DFT results

Task: estimate the PBEsol result for rutile SnO2 (P42/mnm) (+1% uniaxial strain along [100]).
Answer: mean atomic volume 12 Å^3/atom
In experiments on unstrained SnO2 (P42/mnm), the volume is 11.91 Å³/atom (diffraction).

Task: estimate the PBE result for Sn₂GeSi (No. 8) (+0.8% axial strain in the [100] direction).
Answer: unit-cell edge length a 22.59 angstrom, lattice constant b 4.315 angstrom, lattice parameter c 7.102 angstrom, crystallographic density Dx 4.865 g/cc, ⟨dNN⟩ 2.558 angstrom and smallest first-neighbour distance of silicon 2.370 angstrom

Task: estimate the PBEsol result for L12 NiAu₃ (No. 221).
Answer: frequency of the lowest Γ-point optical mode (negative values denote imaginary frequencies) 91.39 cm⁻¹

Q: What does r2SCAN give for CaPbTi₂O₆ (No. 123)?
A: The mean atomic volume is 12 Å^3/atom.

Q: What does revPBE give for VN (No. 186)?
A: The E_f is -0.9 eV/atom.
Experimentally, VN (face centred cubic, Fm-3m) has a formation enthalpy of -218 kJ/mol.

Q: What does PBE give for Sr2RuSnO6 (Fm-3m)?
A: The DOS within ~0.2 eV of EF is 0.438 states/eV per atom, the electron spin polarization in an energy window around EF is -92.67 % and the largest atomic spin magnetic moment is 1.394 μ_B.

Task: estimate the LDA result for Ba₂AgAuSb₂ (No. 187).
Answer: E_f -0.9 eV/atom

Task: estimate the PET-OMat-S (machine-learned potential) result for InBP₂ (No. 115) (remark: without LO-TO splitting).
Answer: highest Γ-point phonon frequency 618 cm⁻¹

Q: What does WC give for Ta₃Nb₄N₇ (No. 139) (ordered, space group I4/mmm, 19% unlike pairs)?
A: The theoretical band gap is 0.0 eV.

Q: What does PBE+D3(BJ) give for trigonal Se?
A: The theoretical direct gap Eg,dir is 0.478 eV.
Measurements on it find a smallest direct gap of 1.95 eV (at an unstated temperature).

Q: What does MACE-MPA-0+D3(BJ) (machine-learned potential) give for InAl2As3 (C222) (-1.6% uniaxial strain along [010])?
A: The mean atomic volume is 24 Å^3/atom.

Task: estimate the optB86b-vdW result for rock-salt TiC (No. 225) (remark: without LO-TO splitting).
Answer: highest Γ-point phonon frequency 528 cm⁻¹

Q: What does PET-OMAD-S (machine-learned potential) give for PbZn₂SeTe₂ (No. 44)?
A: The E_f is -0.3 eV/atom.

Q: What does r2SCAN give for CaFe₂PAs (No. 156) (P = 4 GPa)?
A: The magnetization M is 0.0 μ_B/atom.

Q: What does HSE06 give for Pb₂SnTiO₆ (No. 123)?
A: The theoretical band gap is 3.1 eV.

Q: What does r2SCAN give for SnGe₂SiO₈ (No. 59)?
A: The mean atomic volume is 10 Å^3/atom.

Task: estimate the PBEsol+U result for GdPtHgMg (No. 216) (P = 3 GPa).
Answer: magnetization M 1.8 μ_B/atom

Q: What does PBE give for Cr2Au3TlPb10 (C2)?
A: The unit-cell edge length a is 12.35 angstrom, the lattice constant b is 13.33 angstrom, the lattice parameter c is 5.756 angstrom and the β (conventional cell) is 111.8 °.

Task: estimate the LAK result for Na₂MgSe₂ (No. 72) (+2.4% strain along [001], no Poisson relaxation).
Answer: theoretical band gap 3.1 eV

Q: What does r2SCAN give for Ta2NbGe3 (P-3m1)?
A: The E_f is 0.0 eV/atom.

Task: estimate the GFN1-xTB (tight binding) result for WSSe (No. 187) (ordered, space group P6̄m2, 30% unlike pairs).
Answer: mean atomic volume 18 Å^3/atom

Task: estimate the PET-OMat-S (machine-learned potential) result for GeSi5C6 (P31m) (+0.5% biaxial strain in the (10-10) plane).
Answer: strain energy per atom 0.887 meV atom⁻¹ and ⟨σ∥⟩ (tension positive) 2.582 GPa

Task: estimate the rev-vdW-DF2 result for MnPS₃ (No. 12) (biaxially strained by +2.4% in the (001) plane).
Answer: magnetization M 0.0 μ_B/atom

Q: What does PBEsol give for oP10-FeB₄ (P = 7.5 GPa)?
A: The DOS within ~0.2 eV of EF is 0.322 states/eV per atom.

Task: estimate the GFN1-xTB (tight binding) result for Zr₂Se₃S (No. 8) ((100)-plane biaxial strain: +1%, cell clamped out of plane) (remark: doubtful: it relaxed to a cell whose proportions differ from the given one's by over 8%).
Answer: strain energy per atom 1.712 meV atom⁻¹ and ⟨σ∥⟩ (tension positive) 1.133 GPa

Task: estimate the PBE+D3 result for Hg₂Cd₅S₆Te (No. 160).
Answer: E_f -0.5 eV/atom

Q: What does PET-OMat-S (machine-learned potential) give for IrCo₇ (No. 187) ((0001)-plane biaxial strain: +3%, cell clamped out of plane)?
A: The strain energy per atom is 29.15 meV atom⁻¹ and the ⟨σ∥⟩ (tension positive) is 12.71 GPa.

Task: estimate the MACE-MPA-0 (machine-learned potential) result for NbV (No. 65) (+1.5% shear, axes [100] and [001]).
Answer: frequency of the lowest Γ-point optical mode (negative values denote imaginary frequencies) 165.9 cm⁻¹

Task: estimate the PBE+D3(BJ) result for Mo₃ReS₈ (No. 6) (biaxially strained by +1.6% in the (001) plane).
Answer: mean atomic volume 17 Å^3/atom

Q: What does r2SCAN give for body-centered cubic Ag?
A: The DOS within ~0.2 eV of EF is 0.266 states/eV per atom and the Fermi velocity averaged over the Fermi surface is 14.46 10⁵ m/s.

Q: What does PBE give for Ti₂CrSi₆ (No. 21)?
A: The unit-cell edge length a is 4.624 angstrom, the lattice constant b is 8.097 angstrom, the lattice parameter c is 6.445 angstrom, the crystallographic density Dx is 4.352 g/cc and the ⟨dNN⟩ is 2.505 angstrom.

Task: estimate the PBE result for NaFeO₂ (No. 12) (biaxially strained by +0.8% in the (100) plane).
Answer: theoretical band gap 0.2 eV